Computed values

We ran r²SCAN-L on CdSiN2 [I-42d] and found that its computed min. direct gap is 2.550 eV.
We ran HISS on Sn2GeS2Se4 [C2/m] and found that its computed min. direct gap is 1.354 eV.
We ran HISS on YAgS2(11-20) [P3m1] (10.0 Å thin film) and found that its computed min. direct gap is 3.662 eV.
When GeSe (Pnma) is measured, the smallest direct gap is 1.52 eV (nanostructure, 4 layers, diffuse reflectance). When a sheet of GeSe [R-3m] (3-layer) is calculated with HSE, the computed min. direct gap is 1.120 eV and the hole conductivity effective mass (directional harmonic mean) is 0.276 m0.
We ran r²SCAN+rVV10 on a sheet of InSiS3 [C2/m] (2-layer) and found that its computed min. direct gap is 1.950 eV.
When Sr2ZnGeN(010) [P2_1/m] (3.8 Å thin film) is calculated with r²SCAN, the computed min. direct gap is 0.817 eV.
We ran HISS on K2NiF6 [Fm-3m] and found that its computed min. direct gap is 5.619 eV.
When CeH2P2O6 [P-3m1] is calculated with HSE06+D3, the computed min. direct gap is 3.433 eV.
When a sheet of HfPtSe2Te2 [Cm] (2-layer) is calculated with BEEF-vdW (remark: doubtful: the gap is so narrow that the bands may be crossed or inverted), the computed min. direct gap is 0.471 eV.
We ran HISS+SOC on CdHg2S3 [Cmc2_1] and found that its computed min. direct gap is 1.431 eV.
We ran GGA-PBEsol on CsAuSe2S(001) [C2/c] (14.1 Å thin film) and found that its computed min. direct gap is 1.453 eV.
When the (100) surface of RbNaS [P4/nmm] (11.6 Å film) is calculated with sX-LDA, the computed min. direct gap is 2.326 eV.